DFT results

| crystal | symmetry | case | method | remark | result | lab value |
|---|---|---|---|---|---|---|
| iron hemiboride | I4/mcm | - | DFT-r2SCAN | - | total magnetic moment per atom 1.48 μB per atom | saturation moment per atom 1.27 μB (0 K, absolute saturation) |
| cubic ruthenium ditelluride | - | - | DFT-PBE | - | mean atomic volume 22.5 Å³ per atom | volume 21.75 Å³/atom (diffraction) |
| In2GaP2Bi | P3m1 | tin on the bismuth site, 1 out of 4 | DFT-PBEsol | - | electronic DOS in a window of about ±0.4 eV centered on the Fermi energy 0.096 states/eV per atom | - |
| Zn2Cd6S3Se5 | Cm | - | DFT-PBE | - | average electron effective mass 0.09 m_e | - |
| MgZnCd2O4 | Amm2 | - | DFT-r2SCAN | - | average electron effective mass 0.20 m_e | - |
| Ga2TeSe | Cm | atomically thin sheet, 2L | HSE06@PBE | doubtful | ionization potential (IP) 5.65 eV | - |
| PdNi | C2/m | (100) face, 4.3-Å-thick slab | DFT (LDA) | doubtful: it includes the strain energy of another functional's geometry | E_surf 2.28 J/m² | - |
| GeSb2Se2Te2 | R3m | atomically thin sheet, number of layers: 1 | rev-vdW-DF2 | - | mean nearest-neighbour distance 2.868 Å; thickness between the outermost atoms 10.97 Å; unit-cell edge length a 4.112 Å | - |